Q: What does DFT-PBE give for NaPdF4 (space group P21/c)?
A: The V/N is 14.4 A^3/atom.

Task: estimate the r2SCAN+U result for Co<sub>9</sub>O<sub>10</sub> (space group P-1).
Answer: V/N 9.7 A^3/atom

As measured, KC2N3 (P21/c) has a volume of 15.18 Å³/atom (diffraction).
Task: estimate the DFT-r2SCAN result for potassium dicyanamide (space group C2).
Answer: V/N 18.6 A^3/atom

Task: estimate the r2SCAN+rVV10 result for Hg<sub>3</sub>Cl<sub>2</sub> (space group I4/mmm).
Answer: V/N 31.7 A^3/atom

Experiment gives Mg3BN3 (P63/mmc) a volume of 12.46 Å³/atom (diffraction).
Q: What does DFT-r2SCAN give for magnesium boron nitride (space group Cmcm)?
A: The V/N is 10.0 A^3/atom.

Task: estimate the r2SCAN+rVV10 result for Ba<sub>2</sub>MnI<sub>2</sub>F<sub>4</sub> (space group I4/mmm).
Answer: V/N 25.3 A^3/atom

Q: What does DFT-r2SCAN give for Ca<sub>3</sub>La<sub>2</sub>Fe<sub>3</sub>O<sub>12</sub> (space group P-1)?
A: The V/N is 12.2 A^3/atom.

Q: What does DFT-HSE06 give for RbCu2Cl3 (space group Cmc21)?
A: The V/N is 25.9 A^3/atom.

Q: What does DFT-r2SCAN give for Ca<sub>2</sub>Ga<sub>3</sub>Al (space group P3m1)?
A: The V/N is 21.3 A^3/atom.

Experiment gives Ca7Tl3N2 (Cmmm) a volume of 24.67 Å³/atom (diffraction).
Q: What does DFT-PBE give for Ca<sub>7</sub>Tl<sub>3</sub>N<sub>2</sub> (space group Cmmm)?
A: The V/N is 25.1 A^3/atom.

Q: What does DFT-r2SCAN give for Li<sub>3</sub>NbSe<sub>4</sub> (space group P-43m)?
A: The V/N is 30.8 A^3/atom.

Q: What does DFT-PBE give for Ta3B4C (space group R-3m)?
A: The V/N is 9.7 A^3/atom.